DFT results

## B1 O3 Y1 (#20)
DD-r²SCANH with spin-orbit coupling results
excess of the least direct gap over the band gap by DD-r2SCANH: 0.02 eV

## Ga1 Pt3 (#127)
PBE results
formation energy: -0.45 eV per atom
measured: Ga1 Pt3 (Pm-3m): formation enthalpy -165 kJ/mol (powder, direct synthesis calorimetry at 1373 K)

## 4H-Ge (P63/mmc)
HSE06 results
calculated band gap: 0.57 eV

## F6 Tl1 Zr1 (#148)
r2SCAN results
formation energy: -3.15 eV per atom

## Cs2 Ni3 Se4 (#69)
PBE results
density: 4.90 g/cm³
energy above competing phases: -70 meV/atom
cohesive energy: 3.57 eV/atom

## Ca1 Pt2 (#194)
r2SCAN results
volume: 18.7 Å³ per atom

## Sb1 Ti1 Zr1 (#139)
r2SCAN results
density: 7.01 g/cm³
states at Fermi level: 0.57 per eV per atom

## Ag3 Cl6 Ti1 (#139)
a learned potential, on a structure that the potential relaxed and DFT didn't results
volume by a learned potential, on a structure that it relaxed and DFT didn't: 27.24 Å³ per atom
formation energy by a learned potential, on a structure that it relaxed and DFT didn't: -0.988 eV per atom
energy above rivals by a learned potential, on a structure that it relaxed and DFT didn't: 134 meV per atom

## Cl3 K1 (#49)
r2SCAN results
density: 1.93 g/cm³
energy above competing phases: 31 meV/atom
cohesive energy: 2.36 eV/atom

## β-PtO2 (Pnnm)
HSE06 results
calculated band gap: 2.09 eV
measured: PtO2 (P-3m1): band gap 1.8 eV (nanostructure, quoted from Jin et al.)

## Cl6 Fe1 Ni1 Rb2 (#123)
r²SCAN+U+rVV10 results
lowest optical vibration at Γ: 62 cm⁻¹
highest vibration at Γ, without the longitudinal shift: 277 cm⁻¹

## Bi2 Fe1 Gd6 (#189)
r2SCAN results
formation energy: -0.55 eV per atom

## Pt1 Rh2 U3 Zn3 (#189)
r2SCAN results
volume: 19.1 Å³ per atom

## Br1 N1 Zr1 (#166)
G₀W₀@r²SCAN results
calculated excess of the least direct gap over the band gap by G0W0, before the exciton: 0.51 eV

## Na1 Se4 Tl2 V1 (#121)
r²SCAN+rVV10 results
density: 5.73 g/cm³
energy above competing phases: 100 meV/atom
cohesive energy: 3.38 eV/atom
states at Fermi level: 0.13 per eV per atom

## MnTa4N5 (Cmcm)
r2SCAN results
formation energy: -1.18 eV per atom

## Ce2W9O27 (P2/m)
r2SCAN results
volume: 13.6 Å³ per atom

## Al2 Br8 Hg5 (#2)
r²SCAN+D4 results
energy above competing phases: -4 meV/atom

## Al1 Hf1 Pd1 (#190)
r2SCAN results
formation energy: -0.77 eV per atom

## Bi3 Cr2 Ga3 O12 (#230)
r²SCAN+U results
volume: 12.3 Å³ per atom

## H1 Li1 O4 S1 (#1)
a fit to the RPA's screening (on r²SCAN's bands) results
inverse range of the screening: 1.37 Å⁻¹

## O4 Sb1 Sc1 (#88)
r2SCAN results
magnetic moment: 0.00 μB per atom

## Ag1 O4 Pd3 (#223)
PBEsol results
calculated band gap: 0.00 eV

## Au4 La1 Si2 (#65)
r2SCAN results
density: 12.21 g/cm³
energy above competing phases: -37 meV/atom
cohesive energy: 4.38 eV/atom
states at Fermi level: 0.31 per eV per atom

## Cu1 Hf1 S3 Tl1 (#63)
r²SCAN+rVV10 results
density: 7.18 g/cm³
energy above competing phases: -74 meV/atom
cohesive energy: 4.90 eV/atom

## As2 Mn1 Zn2 (#164)
r2SCAN results
largest atomic moment: 4.41 μB
magnetisation: 0.00 T
size of the spin polarisation at Fermi level: 0.0 %
lead of parallel spins over the best other order: -31 meV per magnetic atom

## cubic Rb2GeF6
HSE06 results
calculated band gap: 8.76 eV

## GeO2 (Imma)
HSE06 results
calculated band gap: 4.62 eV
measured: GeO2 (rutile, P42/mnm): band gap 4.68 eV

## Cu3 Ga2 Gd1 (#65)
r2SCAN results
density: 8.63 g/cm³
energy above competing phases: -8 meV/atom
cohesive energy: 3.96 eV/atom
states at Fermi level: 0.36 per eV per atom

## Sr4MnSnO8 (P4/mmm)
r²SCAN+U results
magnetic moment: 0.00 μB per atom

## Ba1 Li2 O7 Os2 (#139)
r2SCAN results
largest atomic moment: 1.00 μB
magnetisation: 0.00 T
lead of parallel spins over the best other order: -298 meV per magnetic atom

## AgGaAl2O5 (P3m1)
HSE06 results
formation energy: -2.27 eV per atom